Simulation summary

## Pd2SnSi (Pmn21)
DFT (PBEsol) results
density of states within about 0.2 eV of the Fermi level: 0.240 states/eV per atom

## AlGaO3 (R3)
DFT (PBEsol) results
lattice constant a: 4.890 Å
lattice constant c: 26.48 Å
density: 5.258 g/cm³
mean distance to the nearest neighbour: 1.887 Å
shortest distance from Ga to another atom: 1.902 Å

## BiIn2GaO6 (R3)
HSEsol results
theoretical smallest direct gap: 3.539 eV

## BiPdY (F-43m), using the YNiBi cell parameters
HSE06 hybrid DFT results
theoretical band gap: 0.36 eV
experiment: unstrained BiPdY (F-43m): band gap = 0.1 eV (4.6 K, scanning tunnelling spectroscopy)

## NiSc5Sb9 (P4/n)
DFT (PBE) results
formation energy: -0.56 eV per atom

## AuIn2 (R3m), +1.5% uniaxial strain along [0001]
DFT (PBE) results
density of states within about 0.2 eV of the Fermi level: 0.437 states/eV per atom
mean Fermi velocity: 10.53 10⁵ m/s
energy relative to the unstrained cell: 0.483 meV/atom
uniaxial stress, positive in tension: 0.212 GPa

## ordered In0.5Ga0.5As (R-3m)
RPBE results
remark: doubtful
mean Fermi velocity: 7.726 10⁵ m/s

## ordered Si0.5Ge0.5 (P-3m1), under uniaxial strain of -4.5% in the [0001] direction, other dimensions fixed
Tersoff (force field) results
energy relative to the unstrained cell: 25.26 meV/atom
uniaxial stress, positive in tension: -8.686 GPa